Simulation summary

Task: estimate the r²SCAN result for CaZnGe2N4 (I-4).
Answer: high-frequency edge of the phonon DOS 803 cm⁻¹, highest zone-center longitudinal optical phonon frequency 803 cm⁻¹, first moment of the normalized phonon density of states 394 cm⁻¹, Debye temperature ΘD based on the mean phonon frequency ⟨ω⟩ 755 K, largest gap in the phonon spectrum 38 cm⁻¹ and zero-point energy 73.2 meV per atom

Task: estimate the r²SCAN result for Sm2O2Te (I4/mmm).
Answer: high-frequency edge of the phonon DOS 575 cm⁻¹, highest zone-center longitudinal optical phonon frequency 546 cm⁻¹, first moment of the normalized phonon density of states 239 cm⁻¹, Debye temperature ΘD based on the mean phonon frequency ⟨ω⟩ 458 K, largest gap in the phonon spectrum 122 cm⁻¹ and zero-point energy 44.4 meV per atom

Task: estimate the r²SCAN result for LiInSi2O6 (C2/c).
Answer: high-frequency edge of the phonon DOS 1156 cm⁻¹, highest zone-center longitudinal optical phonon frequency 1156 cm⁻¹, first moment of the normalized phonon density of states 477 cm⁻¹, Debye temperature ΘD based on the mean phonon frequency ⟨ω⟩ 916 K, largest gap in the phonon spectrum 47 cm⁻¹ and zero-point energy 88.8 meV per atom

Q: What does r2SCAN+rVV10 give for BiScSe3 (R3m)?
A: The high-frequency edge of the phonon DOS is 279 cm⁻¹, the highest zone-center longitudinal optical phonon frequency is 279 cm⁻¹, the first moment of the normalized phonon density of states is 134 cm⁻¹, the Debye temperature ΘD based on the mean phonon frequency ⟨ω⟩ is 257 K, the largest gap in the phonon spectrum is 0 cm⁻¹ and the zero-point energy is 24.9 meV per atom.

Task: estimate the r²SCAN result for CsSbF6 (R-3).
Answer: high-frequency edge of the phonon DOS 674 cm⁻¹, highest zone-center longitudinal optical phonon frequency 674 cm⁻¹, first moment of the normalized phonon density of states 266 cm⁻¹, Debye temperature ΘD based on the mean phonon frequency ⟨ω⟩ 511 K, largest gap in the phonon spectrum 245 cm⁻¹ and zero-point energy 49.5 meV per atom

Task: estimate the r²SCAN result for Sr2PdSn2O8 (C2/m).
Answer: high-frequency edge of the phonon DOS 658 cm⁻¹, highest zone-center longitudinal optical phonon frequency 658 cm⁻¹, first moment of the normalized phonon density of states 346 cm⁻¹, Debye temperature ΘD based on the mean phonon frequency ⟨ω⟩ 664 K, largest gap in the phonon spectrum 0 cm⁻¹ and zero-point energy 64.4 meV per atom

Q: What does r2SCAN+U give for Ba3Mn2HfO9 (P63/mmc)?
A: The high-frequency edge of the phonon DOS is 788 cm⁻¹, the first moment of the normalized phonon density of states is 324 cm⁻¹, the Debye temperature ΘD based on the mean phonon frequency ⟨ω⟩ is 622 K, the largest gap in the phonon spectrum is 28 cm⁻¹, the zero-point energy is 60.3 meV per atom and the gravimetric heat capacity at constant volume (298 K) is 0.353 kJ/(kg K).

Task: estimate the r2SCAN+rVV10 result for CuIn5Se8 (F-43m) (remark: may be too low, without LO-TO splitting).
Answer: high-frequency edge of the phonon DOS 233 cm⁻¹

Task: estimate the r²SCAN result for MoO3 (P63/m).
Answer: high-frequency edge of the phonon DOS 1054 cm⁻¹, highest zone-center longitudinal optical phonon frequency 1053 cm⁻¹, first moment of the normalized phonon density of states 410 cm⁻¹, Debye temperature ΘD based on the mean phonon frequency ⟨ω⟩ 787 K, largest gap in the phonon spectrum 99 cm⁻¹ and zero-point energy 76.3 meV per atom
In experiments on MoO3 (Pnma), the Debye temperature is 340 K (calorimetric, specific heat).

Q: What does r2SCAN+U give for TmCrO4 (I4122)?
A: The high-frequency edge of the phonon DOS is 953 cm⁻¹, the first moment of the normalized phonon density of states is 375 cm⁻¹, the Debye temperature ΘD based on the mean phonon frequency ⟨ω⟩ is 719 K, the largest gap in the phonon spectrum is 277 cm⁻¹, the zero-point energy is 69.7 meV per atom and the gravimetric heat capacity at constant volume (298 K) is 0.394 kJ/(kg K).

Q: What does r²SCAN give for Cs2KMn(CN)6 (P21/c)?
A: The high-frequency edge of the phonon DOS is 2174 cm⁻¹, the first moment of the normalized phonon density of states is 467 cm⁻¹, the Debye temperature ΘD based on the mean phonon frequency ⟨ω⟩ is 896 K, the largest gap in the phonon spectrum is 1588 cm⁻¹, the zero-point energy is 86.8 meV per atom and the gravimetric heat capacity at constant volume (298 K) is 0.592 kJ/(kg K).

Task: estimate the r²SCAN result for Mg6SeS5 (C2/m).
Answer: high-frequency edge of the phonon DOS 394 cm⁻¹, highest zone-center longitudinal optical phonon frequency 394 cm⁻¹, first moment of the normalized phonon density of states 216 cm⁻¹, Debye temperature ΘD based on the mean phonon frequency ⟨ω⟩ 415 K, largest gap in the phonon spectrum 0 cm⁻¹ and zero-point energy 40.2 meV per atom

Task: estimate the r²SCAN result for K2NiF4-type Ba2ZrO4.
Answer: high-frequency edge of the phonon DOS 777 cm⁻¹, highest zone-center longitudinal optical phonon frequency 643 cm⁻¹, first moment of the normalized phonon density of states 252 cm⁻¹, Debye temperature ΘD based on the mean phonon frequency ⟨ω⟩ 483 K, largest gap in the phonon spectrum 32 cm⁻¹ and zero-point energy 46.8 meV per atom

Q: What does r²SCAN give for YScO3 (P63cm)?
A: The high-frequency edge of the phonon DOS is 714 cm⁻¹, the highest zone-center longitudinal optical phonon frequency is 714 cm⁻¹, the first moment of the normalized phonon density of states is 347 cm⁻¹, the Debye temperature ΘD based on the mean phonon frequency ⟨ω⟩ is 666 K, the largest gap in the phonon spectrum is 0 cm⁻¹ and the zero-point energy is 64.6 meV per atom.

Task: estimate the r²SCAN result for Sc2CrIr5B2 (P4/mbm) (remark: may be too low, without LO-TO splitting).
Answer: high-frequency edge of the phonon DOS 701 cm⁻¹

Task: estimate the r²SCAN result for ordered In0.25Ga0.75N (P3m1).
Answer: high-frequency edge of the phonon DOS 735 cm⁻¹, highest zone-center longitudinal optical phonon frequency 735 cm⁻¹, first moment of the normalized phonon density of states 391 cm⁻¹, Debye temperature ΘD based on the mean phonon frequency ⟨ω⟩ 750 K, largest gap in the phonon spectrum 180 cm⁻¹ and zero-point energy 72.8 meV per atom

Q: What does r2SCAN+U give for Sr2MnO3F (P4/nmm)?
A: The high-frequency edge of the phonon DOS is 773 cm⁻¹, the highest zone-center longitudinal optical phonon frequency is 710 cm⁻¹, the first moment of the normalized phonon density of states is 274 cm⁻¹, the Debye temperature ΘD based on the mean phonon frequency ⟨ω⟩ is 525 K, the largest gap in the phonon spectrum is 0 cm⁻¹ and the zero-point energy is 50.9 meV per atom.

Task: estimate the r2SCAN+rVV10 result for K4ZnP2 (R-3m).
Answer: high-frequency edge of the phonon DOS 449 cm⁻¹, highest zone-center longitudinal optical phonon frequency 449 cm⁻¹, first moment of the normalized phonon density of states 136 cm⁻¹, Debye temperature ΘD based on the mean phonon frequency ⟨ω⟩ 261 K, largest gap in the phonon spectrum 143 cm⁻¹ and zero-point energy 25.3 meV per atom

Q: What does r²SCAN give for CaScRuO6 (P-31c) (remark: may be too low, without LO-TO splitting)?
A: The high-frequency edge of the phonon DOS is 723 cm⁻¹.

Task: estimate the r2SCAN+rVV10 result for LaBiSe3 (P21/m).
Answer: high-frequency edge of the phonon DOS 222 cm⁻¹, highest zone-center longitudinal optical phonon frequency 222 cm⁻¹, first moment of the normalized phonon density of states 110 cm⁻¹, Debye temperature ΘD based on the mean phonon frequency ⟨ω⟩ 211 K, largest gap in the phonon spectrum 0 cm⁻¹ and zero-point energy 20.5 meV per atom

Q: What does r²SCAN give for HfPN3 (C2/c)?
A: The high-frequency edge of the phonon DOS is 1199 cm⁻¹, the highest zone-center longitudinal optical phonon frequency is 1162 cm⁻¹, the first moment of the normalized phonon density of states is 511 cm⁻¹, the Debye temperature ΘD based on the mean phonon frequency ⟨ω⟩ is 980 K, the largest gap in the phonon spectrum is 106 cm⁻¹ and the zero-point energy is 95.0 meV per atom.

Q: What does r2SCAN+rVV10 give for Ca3AlSb3 (Pnma)?
A: The high-frequency edge of the phonon DOS is 308 cm⁻¹, the first moment of the normalized phonon density of states is 147 cm⁻¹, the Debye temperature ΘD based on the mean phonon frequency ⟨ω⟩ is 282 K, the largest gap in the phonon spectrum is 31 cm⁻¹, the zero-point energy is 27.3 meV per atom and the gravimetric heat capacity at constant volume (298 K) is 0.324 kJ/(kg K).

Task: estimate the r2SCAN+U result for SrGeMoO5 (C2/c).
Answer: high-frequency edge of the phonon DOS 831 cm⁻¹, first moment of the normalized phonon density of states 357 cm⁻¹, Debye temperature ΘD based on the mean phonon frequency ⟨ω⟩ 685 K, largest gap in the phonon spectrum 81 cm⁻¹, zero-point energy 66.4 meV per atom and gravimetric heat capacity at constant volume (298 K) 0.454 kJ/(kg K)

Task: estimate the r²SCAN result for Sr2CuTeO6 (I4/m).
Answer: high-frequency edge of the phonon DOS 727 cm⁻¹, highest zone-center longitudinal optical phonon frequency 723 cm⁻¹, first moment of the normalized phonon density of states 316 cm⁻¹, Debye temperature ΘD based on the mean phonon frequency ⟨ω⟩ 606 K, largest gap in the phonon spectrum 86 cm⁻¹ and zero-point energy 58.7 meV per atom
Measurements on it find a Debye temperature of 381 K (polycrystal, calorimetric, T^3 term of the heat capacity below 10 K).